Computed values

At the DFT-LDA level, zinc-blende AlP (F-43m) (+1% biaxial strain in the (110) plane, other dimensions held) shows an E(ε) − E(0) of 2.570 meV atom⁻¹ and a mean biaxial stress (tension positive) of 2.087 GPa.

According to PET-OMAD-S (machine-learned potential), Zr3Si3N8 (P-6) has an isotropic shear modulus μ (Hill approximation) of 29.12 GPa, a Young's modulus (Voigt–Reuss–Hill average) of 80.63 GPa, a single-crystal elastic constant C11 of 139.6 GPa, a single-crystal elastic constant C12 of 118.8 GPa, a single-crystal elastic constant C13 of 60.77 GPa and a single-crystal elastic constant C33 of 306.6 GPa.

At the PBE+D3(BJ) level, WTa3S7Se (P3m1) shows a formation enthalpy of -1.05 eV/atom.

At the PET-OMat-S (machine-learned potential) level, NbPt2Si3 (Pmc21) shows a formation enthalpy of -0.63 eV/atom.

At the GW (G0W0 from PBE) level, scheelite-type zirconium silicate shows a computed band gap of 6.19 eV. Experimentally, ZrSiO4 (phase not stated) has a band gap of 6.5 eV (approximate).

At the GGA-PBEsol level, RuCoAl2 (Fm-3m) shows a frequency of the lowest Γ-point optical mode (negative values denote imaginary frequencies) of 219.3 1/cm.

According to GGA-PBE, BaSrCrBiO6 (F-43m) has a total magnetic moment per atom of 0.10 μB/atom.

According to MACE-MPA-0 (machine-learned potential), Ca3SnI8 (P3m1) (remark: doubtful: it includes the strain energy of another functional's geometry) has a formation enthalpy of -1.51 eV/atom.

According to GGA-PBE, Nb5N6 (P6_3/mcm) has a unit cell dimension a of 5.225 Å, a lattice parameter c of 10.40 Å, a crystal density of 7.407 g/cm3, an avg. NN distance rNN of 2.156 Å, a shortest N–X distance (X in the first shell) of 2.145 Å and a longest N–neighbour distance in the first coordination sphere of 2.199 Å. Experiment gives it a = 5.193, c = 10.38 Å (diffraction).

At the PET-OMat-S (machine-learned potential) level, CoCu2Al (R-3m) shows a single-crystal elastic constant C44 of 47.48 GPa, an isotropic Poisson ratio (VRH) of 0.348, a longitudinal sound speed in the polycrystalline material of 5.308 km/s, a polycrystalline shear wave velocity of 2.562 km/s and a Debye temperature derived from elastic moduli of 370.5 K.

According to GGA-PBEsol, KLiNb2O6 (R32) (at 8 GPa) has a harmonic average of the effective mass of holes over crystal directions of 1.706 m0.

According to GGA-PBEsol, InGa2NAs2 (P3m1) has a density of states N(E) averaged over approximately EF ± 0.2 eV of 0.114 states/eV per atom.

According to r²SCAN, RuCuAl12 (Amm2) (external pressure of 2.5 GPa) has a density of states N(E) averaged over approximately EF ± 0.4 eV of 0.377 states/eV per atom.

At the r²SCAN level, a two-dimensional structure of ordered MoS1.5Se0.5 (-1.5% uniaxial strain along the shortest lattice vector) shows an electron effective mass m* of 0.48 m0.

At the MACE-MPA-0 (machine-learned potential) level, ordered Na0.5Li0.5AlO2 (Pc) shows a formation enthalpy of -2.77 eV/atom.

At the MACE-MPA-0 (machine-learned potential) level, K3Sb2Cl9 (P321) (+3% biaxial strain parallel to (0001)) shows an E(ε) − E(0) of 2.645 meV atom⁻¹ and a mean biaxial stress (tension positive) of 0.398 GPa.

According to DFT-LDA, AuSbS2 (C2/m) (external pressure of 1.5 GPa) has a total DOS at the Fermi energy of 0.237 states/eV per atom and a mean magnitude of the group velocity on the Fermi surface of 8.343 10⁵ m/s.

According to MACE-MPA-0 (machine-learned potential), Ba2ZnBi2 (Ibam) (+1.5% biaxial strain in the (010) plane) has an E(ε) − E(0) of 3.147 meV atom⁻¹ and a mean biaxial stress (tension positive) of 0.837 GPa.

At the GGA-PBEsol level, K3TaNb2O9 (Cmmm) (+0.8% biaxial strain parallel to (001)) shows a unit cell dimension a of 5.684 Å, a b lattice parameter of 17.05 Å, a lattice parameter c of 3.977 Å, a crystal density of 5.411 g/cm3, an avg. NN distance rNN of 2.164 Å and a shortest Nb–X distance (X in the first shell) of 1.988 Å.

According to LDA+U, magnesium titanate (P4mm) (remark: doubtful) has a harmonic average of the effective mass of holes over crystal directions of 1.384 m0.

According to GGA-PBEsol, ordered In0.5Ga0.5P0.75As0.25 (R3m) (+1% uniaxial deformation along [0001]) has an average volume per atom of 23.5 A^3/atom.

At the SevenNet-l3i5 (machine-learned potential) level, ordered Ge0.5Si0.5O2 (Cmmm) (external pressure of 4 GPa) shows an average volume per atom of 8.6 A^3/atom.

According to r2SCAN+rVV10, h-BN (P63/mmc) (+1% biaxial strain in the (0001) plane, other dimensions held) has an E(ε) − E(0) of 5.882 meV atom⁻¹ and a mean biaxial stress (tension positive) of 10.79 GPa.

At the Stillinger-Weber (force field) level, Cd6S5Se (P3m1) (remark: without LO-TO splitting) shows a maximum zone-center phonon frequency (no LO-TO splitting) of 379 1/cm.